rSCAN run on CaAuP (space group P6_3/mmc, hexagonal) finished: volume per atom = 20.9 Å3/atom [expt.: volume = 20.47 Å³/atom (diffraction)]
r²SCAN run on Ag2CdGeO4 (space group I-4, tetragonal) finished: volume per atom = 15.0 Å3/atom